Calculated properties

[r²SCAN+rVV10] WTiSSe3 (P3m1), -4.5% biaxial strain in the (0001) plane, other dimensions held: mean density of states in a window of roughly ±0.2 eV centred on E_F = 0.235 states/eV per atom
[PBEsol] hexagonal rubidium antimonide: cell volume per atom = 47.6 Å^3/atom
[GW (G0W0 from PBE)] rocksalt strontium selenide (Fm-3m), +2.4% uniaxial strain along [001], other dimensions held: theoretical direct band gap = 4.133 eV [lab value: unstrained SrSe (Fm-3m): smallest direct gap = 4.47 eV (single crystal, optical spectra)]
[rev-vdW-DF2] WMoTe4 (P-6m2): cell volume per atom = 25.4 Å^3/atom
[PBE] PtAg3 (Pm-3m): mean nearest-neighbour distance = 2.891 Å, cell parameter a = 4.088 Å, mean distance between the silver site and the 12 closest atoms = 2.891 Å
[PBE0@PBE] Sn4S2SeTe (Pm), -0.5% biaxial strain in the (100) plane: theoretical band gap = 1.37 eV
[PBE] BaSrHf2O6 (Fm-3m): cell volume per atom = 14.5 Å^3/atom
[rSCAN] Fe2Sb (P4/nmm) (remark: not the ground state): cell volume per atom = 16.0 Å^3/atom
[PBEsol] HfSSe, sheet, on the lattice of MoSSe: mean nearest-neighbour distance = 2.493 Å, thickness excluding van der Waals radii = 3.692 Å, mean distance between the hafnium site and the 6 closest atoms = 2.543 Å
[r²SCAN+rVV10] AlBNSb (P3m1) (remark: doubtful): avg. Fermi velocity v_F = 9.835 10⁵ m/s
[AM05] t-hafnium oxide, +3% biaxial strain in the (001) plane: conduction-band effective mass = 0.71 m_e
[PET-OMat-S (machine-learned potential)] Mn3PtN (R-3m), +2% biaxial strain in the (10-10) plane: strain energy = 9.663 meV atom⁻¹, mean in-plane normal stress in the tension-positive convention = 6.021 GPa
[PET-OMAD-S (machine-learned potential)] 4H-germanium, -4.5% biaxial strain in the (0001) plane: strain energy = 46.04 meV atom⁻¹, mean in-plane normal stress in the tension-positive convention = -7.636 GPa
[GLLB-SC] rock-salt MgSe (Fm-3m): conduction-band effective mass = 0.33 m_e
[r2SCAN] indium (R-3m): cell volume per atom = 26.9 Å^3/atom [lab value: In (I4/mmm): volume = 26.14 Å³/atom (diffraction)]
[PET-OMAD-S+D3(BJ) (machine-learned potential)] Ruddlesden–Popper Li2SrTa2O7 (I4/mmm), -1.5% uniaxial strain along [001]: strain energy = 0.561 meV atom⁻¹, longitudinal stress in uniaxial tension (+) or compression (−) = -1.080 GPa
[PBEsol] Y3ScIn2N6 (Pmmm), +2% biaxial strain in the (001) plane: cell volume per atom = 13.7 Å^3/atom
[optB88-vdW] Mo2S3Te (Imm2) (remark: doubtful: the gap is so narrow that the bands may be inverted): conduction-band effective mass = 0.65 m_e
[PBE+SOC] TiMoN2 (P-3m1), at 10 GPa (remark: doubtful): avg. Fermi velocity v_F = 3.511 10⁵ m/s
[PBEsol] Ni3Cu3Sn2 (Pmm2): mean density of states in a window of roughly ±0.2 eV centred on E_F = 0.508 states/eV per atom
[PBEsol] InAlO3 (R3c), +2.25% biaxial strain in the (0001) plane, other dimensions held: mean nearest-neighbour distance = 1.966 Å, shortest O–neighbor distance in the first coordination shell = 1.923 Å, longest O–neighbour distance in the first coordination sphere = 2.299 Å
[r2SCAN] titanium carbide (Immm), on the lattice of TiB: mean density of states in a window of roughly ±0.4 eV centred on E_F = 0.144 states/eV per atom
[r²SCAN0] B20 iron monosilicide (remark: doubtful: the step to a band edge, which was taken from another method's bands, may not hold here): theoretical direct band gap = 2.480 eV [lab value: smallest direct gap = 0.08 eV (single crystal, 4.2 K, infrared reflectivity and THz spectroscopy)]
[PBE] AlB2-type VB2 (P6/mmm), -1.6% uniaxial strain along [1-100]: mean density of states in a window of roughly ±0.2 eV centred on E_F = 0.415 states/eV per atom, avg. Fermi velocity v_F = 4.807 10⁵ m/s, strain energy = 4.047 meV atom⁻¹, longitudinal stress in uniaxial tension (+) or compression (−) = -10.52 GPa